Crystal & Symmetry & Case & Functional & Remark & ΔE$_f$ [eV/atom] & experimental value \\
\hline
Ba$_2$ZrPbO$_6$ & P4/mmm, no. 123 & - & LDA & - & -2.89 & - \\
AlTaO$_4$ & P$\bar{4}$m2, no. 115 & - & LDA & - & -3.17 & - \\
ordered WSe$_{0.5}$Te$_{1.5}$ & Imm2, no. 44 & - & rev-vdW-DF2 & - & -0.16 & - \\
Ti4CoNi3Si4 & Pm & - & optB86b-vdW & doubtful: it includes the strain energy of another functional's geometry & -0.84 & - \\
KNbS3 & R3m & - & MACE-MPA-0+D3(BJ) (machine-learned potential) & - & -1.06 & - \\
cubic CdTe & - & - & PBE & - & -0.46 & formation enthalpy = -92.5 kJ/mol (single crystal, 298 K) \\
CsInVF$_5$ & Imma, no. 74 & - & PBE+U & - & -2.90 & - \\
Sn$_2$Si$_4$CGe$_5$ & P3m1, no. 156 & - & r2SCAN & - & 0.34 & - \\
AuAg$_2$CuIn & R3m, no. 160 & - & r2SCAN & - & 0.07 & - \\
YScN$_2$ & C2/m, no. 12 & - & LDA & - & -2.14 & - \\
SnS2 & Fd-3m & - & r²SCAN+D3(BJ) & - & -0.58 & SnS2 (P-3m1): formation enthalpy = -153.6 kJ/mol, or -0.5307 eV/atom (298 K) \\
Mo$_2$NbCN$_2$ & P3m1, no. 156 & - & PET-OMAD-S (machine-learned potential) & - & -0.64 & - \\
Au$_2$Ni$_3$Sb$_2$ & Cm, no. 8 & - & r2SCAN & doubtful: it includes the strain energy of another functional's geometry & -0.05 & - \\
Ca$_2$TiSnO$_6$ & Pmm2, no. 25 & - & r2SCAN & doubtful: it includes the strain energy of another functional's geometry & -2.90 & - \\
SnGeSiN$_4$ & Cm, no. 8 & - & PET-OMAD-S (machine-learned potential) & - & -0.26 & - \\
Ti3Co3Cu2Al4 & C222 & - & MACE-MPA-0 (machine-learned potential) & - & -0.18 & - \\
ScNbNi$_2$ & Pm, no. 6 & - & MACE-MPA-0 (machine-learned potential) & - & -0.30 & - \\
ordered PbS$_{0.125}$Se$_{0.375}$Te$_{0.5}$ & C2/m, no. 12 & - & LDA & doubtful: it includes the strain energy of another functional's geometry & -0.45 & - \\
Y$_3$In$_2$N$_5$ & R$\bar{3}$m, no. 166 & - & PET-OMat-S (machine-learned potential) & - & -0.97 & - \\
Ca2NF & P-3m1 & - & PET-MAD-S 1.6 (machine-learned potential) & - & -2.18 & - \\
rock-salt AgBr & - & initial structure: P21/m & PET-OMAD-S (machine-learned potential) & - & -0.37 & formation enthalpy = -100.37 kJ/mol (298 K) \\
Al$_2$AsBi & R3m, no. 160 & - & PET-OMat-S (machine-learned potential) & - & -0.12 & - \\
A-type Y2O3 & P-3m1 & - & SevenNet-l3i5+D3(BJ) (machine-learned potential) & - & -3.59 & Y2O3 (Ia-3): formation enthalpy = -440 kcal/mol (298 K) \\
BiFeO$_3$ & R3m, no. 160 & - & PBEsol & doubtful & -1.24 & - \\
B2 TiPt & - & - & PET-OMAD-S (machine-learned potential) & - & -0.76 & - \\
LiSrGaP$_2$ & I$\bar{4}$m2, no. 119 & - & PBEsol & - & -0.79 & - \\
ordered InP$_{0.5}$Sb$_{0.5}$ & R3m, no. 160 & - & PBE+D4 & doubtful: it includes the strain energy of another functional's geometry & -0.05 & - \\
ScNbFe4 & F-43m & - & PBE & - & -0.21 & - \\
Cs$_3$TlCl$_6$ & Fm$\bar{3}$m, no. 225 & - & PBE+D3(BJ) & - & -1.61 & - \\
BaHfO$_2$S & P4/mmm, no. 123 & - & SevenNet-l3i5 (machine-learned potential) & - & -2.72 & - \\
TiNbAl$_6$ & Cmmm, no. 65 & - & PET-OMat-S (machine-learned potential) & - & -0.41 & - \\
AlB2-type ScB$_2$ & P6/mmm, no. 191 & - & WC & - & -0.89 & formation enthalpy = -307 kJ/mol (298 K, solute-solvent drop calorimetry) \\